DFT results

With r²SCAN, we obtain for AuMoTa<sub>2</sub> [Fm-3m] (remark: without LO-TO splitting) a highest Γ-point phonon frequency of 205 cm⁻¹. With r²SCAN, we obtain for ZnCd<sub>5</sub>SSe<sub>5</sub> [R3] (-0.5% (0001) biaxial strain) (remark: without LO-TO splitting) a highest Γ-point phonon frequency of 271 cm⁻¹. Calculations on AlCa<sub>3</sub> [Pm-3m] with GGA-PBEsol (remark: without LO-TO splitting) yield a highest Γ-point phonon frequency of 219 cm⁻¹. With GGA-PBEsol, we obtain for Li2TlSbO4 [I-42m] (on the lattice of Li2TlAsO4) (remark: without LO-TO splitting) a highest Γ-point phonon frequency of 688 cm⁻¹. With r²SCAN, we obtain for Cd<sub>3</sub>Ca<sub>2</sub>Se<sub>4</sub>Te [Cm] (uniaxial [100] strain of +2.25%, laterally clamped) (remark: without LO-TO splitting) a highest Γ-point phonon frequency of 197 cm⁻¹. As measured, unstrained InSe (P-6m2) has a highest zone-centre phonon of 226 cm⁻¹ (Raman scattering). Calculations on ε-indium(II) selenide [P-6m2] (-1.2% (0001) biaxial strain) with r2SCAN+D3(BJ) (remark: without LO-TO splitting) yield a highest Γ-point phonon frequency of 234 cm⁻¹. Calculations on SnLi<sub>2</sub>Se<sub>3</sub> [Imm2] with SevenNet-0 (machine-learned potential) (remark: without LO-TO splitting) yield a highest Γ-point phonon frequency of 295 cm⁻¹. With PET-OMAD-S (machine-learned potential), we obtain for YSc2AlN4 [R3m] (remark: without LO-TO splitting) a highest Γ-point phonon frequency of 673 cm⁻¹. With GGA-PBEsol, we obtain for Pd<sub>6</sub>NbSb [P4/mmm] (remark: without LO-TO splitting) a highest Γ-point phonon frequency of 205 cm⁻¹. Calculations on FeTlB<sub>2</sub>O<sub>6</sub> [R-3] with GGA-PBEsol (remark: not the ground state; without LO-TO splitting) yield a highest Γ-point phonon frequency of 1193 cm⁻¹. With PET-OMat-S (machine-learned potential), we obtain for GaInCu<sub>2</sub>S<sub>4</sub> [I-42m] (remark: without LO-TO splitting) a highest Γ-point phonon frequency of 339 cm⁻¹. With r²SCAN, we obtain for CsHgBiF6 [P3] (remark: without LO-TO splitting) a highest Γ-point phonon frequency of 401 cm⁻¹. Calculations on BaCrNiAs2 [I-4m2] (+1.2% biaxial strain in the (100) plane) with r²SCAN (remark: doubtful; without LO-TO splitting) yield a highest Γ-point phonon frequency of 280 cm⁻¹. With r²SCAN, we obtain for SrLaKF<sub>6</sub> [P3] (remark: doubtful; without LO-TO splitting) a highest Γ-point phonon frequency of 403 cm⁻¹. With GGA-PBEsol, we obtain for ZnInGaS4 [I-4] (remark: without LO-TO splitting) a highest Γ-point phonon frequency of 358 cm⁻¹. With r²SCAN, we obtain for Pb2MgSSe2 [Imm2] (remark: without LO-TO splitting) a highest Γ-point phonon frequency of 217 cm⁻¹.